Calculated properties

Task: estimate the PBE result for ordered W0.5Mo0.5N [No. 156] (-0.75% (0001) biaxial strain) (remark: doubtful).
Answer: E(ε) − E(0) 2.299 meV per atom

Q: What does LDA give for BiCdSrF [No. 129]?
A: The V/N is 22 Å³/atom.

Task: estimate the PBEsol result for In2SiGeO7 [No. 8] (-1.6% strain applied along the [001] axis) (remark: doubtful).
Answer: m_h* (harmonic average over directions) 1.654 m_0

Q: What does rev-vdW-DF2 give for WMoTe4 [P-6m2] (+3.6% shear strain between [1-100] and [0001]) (remark: doubtful)?
A: The electron effective mass m* is 0.46 m_0.

Task: estimate the PBE result for FeVSb [No. 216].
Answer: min. optical phonon freq. at Γ (imag. as negative) 211.4 1/cm

Task: estimate the PBE result for ordered Ge0.5Si1.5C3 [No. 8] (+1% (001) biaxial strain).
Answer: maximum first-shell Ge–neighbour separation r_max 2.430 Å and perpendicular strain ε_⊥ along the (001) normal -0.604 %

As measured, CoSi2 (Fm-3m) has a volume of 12.87 Å³/atom (diffraction).
Q: What does r2SCAN give for fluorite-type cobalt disilicide?
A: The V/N is 13 Å³/atom.

Task: estimate the HSE06@PBE result for SrAl2Se4 [Cccm] (on the lattice of SrGa2Se4).
Answer: calculated E_g 3.9 eV

Q: What does rev-vdW-DF2 give for Ga2PCl [No. 187]?
A: The a-axis lattice constant is 3.855 Å, the unit-cell parameter c is 17.71 Å, the theoretical density is 3.000 g/cm³ and the mean nearest-neighbour (NN) spacing is 2.475 Å.

Q: What does PBEsol give for Zr3AlC2 MAX phase [P63/mmc]?
A: The ΔE_f is -0.8 eV per atom.

Q: What does PBE+U give for SrCr3Fe4O12 [Im-3]?
A: The magnetic moment per atom is 0.5 Bohr magnetons per atom.

Q: What does PBE+U give for Na2Mn3BiO8 [R-3m]?
A: The a-axis lattice constant is 6.232 Å and the unit-cell parameter c is 16.23 Å.

Task: estimate the SCAN result for ordered Ta0.5Nb0.5W [No. 12] (C2/m ordering, 67% unlike pairs).
Answer: density of states within about 0.4 eV of the Fermi energy 0.668 states/eV per atom

Q: What does SevenNet-l3i5 (machine-learned potential) give for WMoO6 [I4/mmm] (remark: without LO-TO splitting)?
A: The maximum zone-center phonon frequency (no LO-TO splitting) is 973 1/cm.

Q: What does r2SCAN give for SnMoO4 [No. 65] (strained +3.6% in shear between [010] and [100])?
A: The largest atomic spin magnetic moment is 1.632 μ_B.

Q: What does r2SCAN+D3(BJ)-ATM give for K5CuSb2 [R-3m] (+2.4% biaxial strain in the (0001) plane)?
A: The static dielectric constant ε_0 is 13.